DFT results

[r²SCAN+rVV10] PbSnSe3 in P21/m: shear modulus μ = 9 GPa, E = 23 GPa
[r²SCAN+rVV10] LaBi3O6 in Cmcm: ΔH_f = -1.97 eV atom⁻¹
[DFT-r2SCAN] LaGa3N4 in Pbca, spin polarization neglected: cell volume per atom = 14.1 Å³ per atom
[DFT-PBEsol] VS in Pnma: ΔH_f = -1.05 eV atom⁻¹ [observed: VS (phase not stated): formation enthalpy -45 kcal/mol (298 K)]
[r²SCAN+U+rVV10] V2MoO7 in P-1: maximum atomic magnetic moment μ_max = 0.80 Bohr magnetons, saturation magnetic polarisation J_s = 0.00 T, energy gain of the FM state over the most stable alternative spin configuration = -3 meV per magnetic atom
[r²SCANh] lithium iron fluorosulfate in P-1: ΔH_f = -1.97 eV atom⁻¹
[r²SCAN+rVV10] pilsenite (Bi4Te3): cell volume per atom = 34.6 Å³ per atom [observed: volume 34.22 Å³/atom (diffraction)]
[DFT-HSE06] LiLu(NO3)3Cl in P1: total magnetic moment per atom = 0.00 μ_B/atom
[DFT-r2SCAN] WRe3 in P42/mmc, (2 1 1) slab: vacuum work function = 4.77 eV
[Slack's formula on optB86b-vdW's elastic constants] SbI2Cl7 in P-1: lattice thermal conductivity at 300 K from the Slack model = 0.1 W m-1 K-1
[DFT-r2SCAN] CaCoCrVSe6 in C2 (remark: the magnetic order is undecided): total magnetic moment per atom = 0.40 μ_B/atom
[r²SCAN+rVV10] ScGa2CrSe6 in Cm (remark: the magnetic order is undecided): maximum atomic magnetic moment μ_max = 2.95 Bohr magnetons, saturation magnetic polarisation J_s = 0.15 T, energy gain of the FM state over the most stable alternative spin configuration = 0.0 meV per magnetic atom
[DFT-r2SCAN] W3CrPt8 in Cmmm: shear modulus μ = 135 GPa, E = 351 GPa
[r²SCAN+rVV10] Cr2TeO6 in P-31m: ΔH_f = -1.89 eV atom⁻¹
[DFT-r2SCAN] Co4SbTe3 in P63/mmc, spin polarization neglected: bulk elastic modulus = 127 GPa
[DFT-r2SCAN] Mn2Pd2B in P4/mmm, (1 1 2) slab: surface energy = 1.06 J/m^2